Q: What does DFT (PBEsol) give for MgHg$_2$STe$_2$ in P1?
A: The average volume per atom is 30.6 A^3/atom.

Q: What does PBEsol+D3(BJ) give for LuAlH$_6$ in Fm$\bar{3}$m?
A: The average volume per atom is 13.1 A^3/atom.

Q: What does r2SCAN meta-GGA give for TaW$_5$Mo$_6$ in Immm?
A: The average volume per atom is 15.9 A^3/atom.

Q: What does EAM (force field) give for PdCuAgAu$_5$ in C2/c?
A: The average volume per atom is 16.0 A^3/atom.

Q: What does SevenNet-0 (machine-learned potential) give for Zr$_4$Cd$_2$O in P$\bar{1}$ (remark: doubtful: it relaxed to a cell whose proportions differ from the given one's by over 8%)?
A: The average volume per atom is 20.5 A^3/atom.

Task: estimate the DFT (PBEsol) result for Ag$_5$Al$_3$ in C2/m.
Answer: average volume per atom 16.1 A^3/atom

Task: estimate the DFT (PBEsol) result for Ta$_2$WO$_6$ in P4$_2$/mnm.
Answer: average volume per atom 11.4 A^3/atom

Task: estimate the r2SCAN meta-GGA result for Cu$_2$Ge$_3$O$_8$ in C2/m (remark: not the ground state).
Answer: average volume per atom 10.3 A^3/atom

Q: What does MACE-MPA-0 (machine-learned potential) give for Y$_2$Rh$_2$Zn in Immm?
A: The average volume per atom is 20.3 A^3/atom.

Task: estimate the MACE-MPA-0 (machine-learned potential) result for ZrNiGe half-Heusler.
Answer: average volume per atom 17.1 A^3/atom

Q: What does PET-MAD-S 1.6 (machine-learned potential) give for ZnSe in P42/mnm?
A: The average volume per atom is 23.9 A^3/atom.
In experiments on ZnSe (F-43m), the volume is 22.76 Å³/atom (diffraction).

Task: estimate the HSE06 hybrid DFT result for Rb4Cu3AuO8 in Cm.
Answer: average volume per atom 20.4 A^3/atom